First-principles data

Calculations on K4AcNp3O12 (C2/m) with r2SCAN+U yield a largest spin moment within a sphere of 1.66 μB.
With r2SCAN+rVV10, we obtain for rhombohedral LaPY2 (R-3m) a largest spin moment within a sphere of 0.27 μB.
With r2SCAN+U, we obtain for orthorhombic CaO4V2 (C2221) a largest spin moment within a sphere of 1.47 μB and a best other order less best altermagnet of -26 meV per magnetic atom. In the lab, CaO4V2 (antiferromagnetic low-temperature phase, P21/c) shows an ordered moment of 1.06 μB (for V, neutron powder diffraction).
Calculations on VMnP (Pnma) with DFT-r2SCAN yield a largest spin moment within a sphere of 2.21 μB, a mean spin splitting in the top 1 eV of filled states of 0.084 eV, a mean spin splitting in the bottom 1 eV of empty states of 0.046 eV, a largest spin polarisation of a current of 20 % and a best other order less best altermagnet of 11 meV per magnetic atom.
With r2SCAN+U, we obtain for cubic O4SiV2 (Fd-3m) a largest spin moment within a sphere of 2.14 μB and a best other order less best altermagnet of -7.4 meV per magnetic atom.
Calculations on monoclinic Br6MnSn2 (C2/m) with r2SCAN+U+rVV10 yield a largest spin moment within a sphere of 4.53 μB.
Calculations on tetragonal O8Ra2Si2V (P4bm) with r2SCAN+U yield a largest spin moment within a sphere of 0.72 μB, a mean spin splitting in the top 1 eV of filled states of 0.000 eV, a mean spin splitting in the bottom 1 eV of empty states of 0.003 eV and a best other order less best altermagnet of 0.0 meV per magnetic atom.
With r2SCAN+rVV10, we obtain for monoclinic BiPu2Se6Tl3 (C2/m) a largest spin moment within a sphere of 4.83 μB.
With DFT-r2SCAN, we obtain for triclinic AgF6Zr (P-1) a largest spin moment within a sphere of 0.63 μB.
With DFT-r2SCAN, we obtain for monoclinic ClGdO3Ti (C2/m) a largest spin moment within a sphere of 6.82 μB.
With DFT-r2SCAN, we obtain for orthorhombic CoRh3Sc4 (Pmmm) a largest spin moment within a sphere of 1.33 μB.
With DFT-r2SCAN, we obtain for CrTa4S8 (P63/mmc) a largest spin moment within a sphere of 2.75 μB and a best other order less best altermagnet of -97 meV per magnetic atom.
With r2SCAN+U, we obtain for triclinic Ca2CoO6Pt (P-1) a largest spin moment within a sphere of 2.89 μB.
Calculations on MgRu2O6 (P-31m) with DFT-r2SCAN yield a largest spin moment within a sphere of 1.46 μB.
With DFT-r2SCAN, we obtain for tetragonal Fe2ScTa (P4/mmm) a largest spin moment within a sphere of 1.00 μB.
Calculations on V2Cr4Ga3C3 (C2/c) with DFT-r2SCAN yield a largest spin moment within a sphere of 1.47 μB and a best other order less best altermagnet of -10 meV per magnetic atom.
Calculations on triclinic Al2GaV6 (P-1) with DFT-r2SCAN yield a largest spin moment within a sphere of 0.81 μB.
Calculations on triclinic As2FeH6NO8 (P-1) with r2SCAN+U yield a largest spin moment within a sphere of 4.03 μB.
With DFT-r2SCAN, we obtain for tetragonal AgBaCoP (P4/nmm) a largest spin moment within a sphere of 0.65 μB.
Calculations on SnW(PO4)2 (C2/m) with r2SCAN+U yield a largest spin moment within a sphere of 0.92 μB.
With r2SCAN+rVV10, we obtain for NpO2(CO3) (Imm2) a largest spin moment within a sphere of 0.77 μB.
Calculations on orthorhombic CdLiNp2O8 (Cmm2) with r2SCAN+U yield a largest spin moment within a sphere of 0.90 μB.
Calculations on monoclinic Ga3MnZr3 (C2/m) with DFT-r2SCAN yield a largest spin moment within a sphere of 3.45 μB.
With r2SCAN+U, we obtain for tetragonal AmCuO6Ra2 (I4/mmm) a largest spin moment within a sphere of 3.28 μB.
Calculations on hexagonal Fe6Ge6Nb (P6/mmm) with DFT-r2SCAN yield a largest spin moment within a sphere of 2.50 μB and a best other order less best altermagnet of -322 meV per magnetic atom. Experiment gives it an ordered moment of 2.05 μB (for Fe, 2 K, powder neutron diffraction).
With DFT-r2SCAN, we obtain for tetragonal F6LiPdTl (P42nm) a largest spin moment within a sphere of 1.42 μB and a best other order less best altermagnet of -6.2 meV per magnetic atom.
Calculations on monoclinic Ni2O5S (C2/m) with r2SCAN+U yield a largest spin moment within a sphere of 1.69 μB and a best other order less best altermagnet of -5.9 meV per magnetic atom.
Calculations on orthorhombic MnO2 (Pbcn) with r2SCAN+U yield a largest spin moment within a sphere of 2.51 μB, a mean spin splitting in the top 1 eV of filled states of 0.056 eV and a mean spin splitting in the bottom 1 eV of empty states of 0.087 eV. In the lab, MnO2 (rutile, P42/mnm) shows an ordered moment of 2.34 μB (for Mn, neutron scattering).
Calculations on AgMgCl4 (P21/c) with r2SCAN+rVV10 yield a largest spin moment within a sphere of 0.37 μB and a best other order less best altermagnet of -7.5 meV per magnetic atom.
With r2SCAN+U, we obtain for Ra2TaMoO6 (Fm-3m) a largest spin moment within a sphere of 1.74 μB.
With DFT-r2SCAN, we obtain for monoclinic Co2FeGa4Mn (C2/m) a largest spin moment within a sphere of 3.38 μB.
Calculations on monoclinic Br8In2NpSr (P2/m) with r2SCAN+U yield a largest spin moment within a sphere of 3.03 μB.